[HISS] BaSi4O9 (space group C2): volume per atom = 11 Å^3/atom
[PBEsol] Be3Hg2Zn3S8 (space group P3m1): volume per atom = 19 Å^3/atom
[MS-PBEl] face-centered cubic Ag: volume per atom = 17 Å^3/atom; vs measured: volume 17.06 Å³/atom (diffraction)
[HSE06] Cs2Ca2PAs (space group Pmma): volume per atom = 36 Å^3/atom
[MACE-MPA-0 (machine-learned potential)] PdNi2InSb (space group P3m1), biaxially strained by +3% in the (0001) plane: volume per atom = 18 Å^3/atom
[WC] Mg2InVO6 (space group R3): volume per atom = 11 Å^3/atom
[PBEsol] Ti4O5 (space group I4/m), -1% biaxial strain in the (001) plane: volume per atom = 10 Å^3/atom
[LDA] Pb4Sn2SeTe5 (space group P3m1): volume per atom = 31 Å^3/atom
[rVV10] C8H4N2Se2 (space group P21/c): volume per atom = 12 Å^3/atom
[SevenNet-0 (machine-learned potential)] K2TcFCl5 (space group I4mm): volume per atom = 27 Å^3/atom
[r2SCAN+D3(BJ)] Li2MgCuF6 (space group P4/mmm): volume per atom = 12 Å^3/atom
[PBEsol] HfNiGa (space group P-62m): volume per atom = 15 Å^3/atom
[SOGGA11] SnCd3Se4 (space group I4/mmm), biaxially strained by -3% in the (001) plane: volume per atom = 23 Å^3/atom
[r2SCAN] MgZn6S6Se (space group R3m), -1% biaxial strain in the (0001) plane: volume per atom = 20 Å^3/atom
[HSE06+D3] C7H6N2 (space group P21): volume per atom = 10 Å^3/atom; vs measured: volume 9.55 Å³/atom (110 K, diffraction)
[SCAN+rVV10] LaInS2 (space group R-3m): volume per atom = 29 Å^3/atom
[PET-OMAD-S (machine-learned potential)] Mg4Au3Pb (space group R-3m): volume per atom = 19 Å^3/atom
[PBEsol] Y4CoRh5Sn4 (space group Pm): volume per atom = 19 Å^3/atom
[HSE06] KO (space group Cmce), uniaxial strain ε = +0.75% along [100]: volume per atom = 19 Å^3/atom; vs measured: unstrained KO (Cmce): volume 19.10 Å³/atom (diffraction)
[MACE-MPA-0 (machine-learned potential)] Y2Ti2Rh3 (space group R-3m): volume per atom = 21 Å^3/atom
[HSE06] CeIrGa3 (space group I4mm): volume per atom = 19 Å^3/atom
[HSE06] CoZr4N5 (space group I4/m), antiferromagnetic order between adjacent (101) planes: volume per atom = 12 Å^3/atom
[MACE-MPA-0 (machine-learned potential)] Ba3Ta2CrO9 (space group P-3m1), uniaxial strain ε = -2% along [0001]: volume per atom = 14 Å^3/atom
[PET-OMAD-S+D3(BJ) (machine-learned potential)] In3GaAl3P7 (space group R3m): volume per atom = 22 Å^3/atom
[PBEsol] PtNi2CuRu4 (space group P4mm): volume per atom = 13 Å^3/atom
[PET-OMAD-S (machine-learned potential)] TiMo (space group C2/m): volume per atom = 15 Å^3/atom
[MS-PBEl] omega-WB2: volume per atom = 9 Å^3/atom; vs measured: volume 8.91 Å³/atom (diffraction)
[HSE06] Hf5Ga4 (space group P63/mcm): volume per atom = 19 Å^3/atom
[rev-vdW-DF2] Ba2CuO2Cl2 (space group I4/mmm): volume per atom = 20 Å^3/atom
[PET-MAD-S 1.6 (machine-learned potential)] Pd8Ge (space group I4/mmm): volume per atom = 15 Å^3/atom
[N12] PbCd3S3Se (space group R3m), under an applied pressure of 2 GPa: volume per atom = 27 Å^3/atom
[r2SCAN] Pt5Ti2Al7 (space group Cmmm): volume per atom = 15 Å^3/atom